KAg2AsO4 [I-42m], -1.5% uniaxial strain along [110] by PBE -> calculated min. direct gap 0.951 eV
Pt₂TaSi [#26], -0.75% [001] uniaxial strain by PBE -> longest Pt bond length in the first coordination shell 3.003 angstrom, mean transverse normal strain 0.162 %
GaAlP₂ [#115] by PBEsol (remark: without LO-TO splitting) -> top zone-centre optical mode 434 1/cm
hexagonal CrSi₂, (0001) in-plane biaxial strain of -2.25% by SevenNet-0 (machine-learned potential) -> lowest Γ-point phonon frequency excluding acoustic modes (imaginary reported as negative) 106.5 1/cm
Cd2ZnF6 [P-3m1] by PBE0@PBE -> calculated min. direct gap 6.525 eV
LiNbS3 [R3c] by HSE06@PBE -> calculated min. direct gap 1.888 eV
CdHg₂ZnS₄ [#38], (100) in-plane biaxial strain of +1.5% by PBEsol -> calculated band gap 0.17 eV
Ag₂NiSn [#216], -1.5% [001] uniaxial strain by PBEsol -> volume 16.0 Å^3/atom
beta-CdIn₂Se₄ [#82] by r2SCAN -> calculated band gap 1.45 eV; vs measured: band gap = 1.3 eV (β, indirect, absorption edge)
MgO [Pm-3n], -1% biaxial strain in the (001) plane by PBE -> volume 14.6 Å^3/atom; vs measured: unstrained MgO (Fm-3m): volume = 9.31 Å³/atom (296 K, diffraction)
NbP [#187] by optB88-vdW -> enthalpy of formation -1.00 eV/atom
antifluorite Li2S [Fm-3m] by GW (G0W0 from PBE) -> calculated min. direct gap 5.997 eV
Sr₂RuSnO₆ [#87] by PBE (remark: not the ground state) -> unit-cell edge length a 5.676 angstrom, c lattice constant 8.195 angstrom, mass density 6.177 g/cc, average distance from each atom to its closest neighbor 2.132 angstrom
WB4 [Immm], +1.5% biaxial strain in the (001) plane by MACE-MPA-0 (machine-learned potential) (remark: without LO-TO splitting) -> top zone-centre optical mode 839 1/cm
RuPt [#166] by PBEsol -> lowest Γ-point phonon frequency excluding acoustic modes (imaginary reported as negative) 122.9 1/cm
hexagonal Na₃Sb [#194], (11-20) in-plane biaxial strain of +2.4% by PBEsol -> calculated min. direct gap 0.271 eV; vs measured: Na3Sb (hexagonal, P63/mmc): band gap = 1.1 eV (n-type photocathode)
HfTa₂C₃ [#139], -0.8% [100] uniaxial strain by MACE-MPA-0 (machine-learned potential) -> E_strained − E_unstrained 1.288 meV/atom, uniaxial tensile stress (negative in compression) -4.452 GPa
CrB-type CaSi [#63] by PBE -> density of states within about 0.2 eV of the Fermi energy 0.450 states/eV per atom
LaSi2NbO8 [I-4m2], +2.25% biaxial strain in the (001) plane by PBE -> E_strained − E_unstrained 9.334 meV/atom, average in-plane normal stress (+ tensile, − compressive) 5.451 GPa
Sr2ZrPbO6 [Fm-3m], on the lattice of Ba2ZrPbO6 by PBEsol -> calculated min. direct gap 2.448 eV
Sn3Pb2Si [Cm], on the lattice of Sn3Ge2Si by LDA -> density of states within about 0.2 eV of the Fermi energy 0.531 states/eV per atom
Sn₂ZrPtS₄Se₄, sheet by PBE0@PBE -> ionization potential 6.77 eV
ZnGeO₃ [#15], +1.2% [001] uniaxial strain by PBE+D3(BJ) -> calculated min. direct gap 2.215 eV
Cd₂Hg₃Zn₃S₈ [#156] by PET-OMAD-S (machine-learned potential) -> volume 22.8 Å^3/atom
As₄P₃Cl₃ [#7] by PBEsol+D3 -> CBM effective mass 0.52 mₑ
TaSiC₂ [#156] by PBE -> enthalpy of formation 0.07 eV/atom
Sr₂CuO₂Br [#166] by PBE+U -> calculated band gap 2.80 eV
CdSn₃O₄ [#99], under an applied pressure of 1 GPa by PBE0@PBE -> calculated band gap 1.42 eV
MgHg₃Te₄ [#6] by PBEsol -> average distance from the Te site to its first coordination shell 2.810 angstrom
Na₂BaNBr [#123], (110) in-plane biaxial strain of +1% by MACE-MPA-0 (machine-learned potential) -> volume 26.9 Å^3/atom
Ge₄S₅Se₃ [#8] by PBE -> enthalpy of formation -0.24 eV/atom
CsNiCl₃ [#194], +2.4% [0001] uniaxial strain by vdW-DF-cx -> volume 26.0 Å^3/atom; vs measured: unstrained CsNiCl3 (P63/mmc): volume = 25.93 Å³/atom (100 K, diffraction)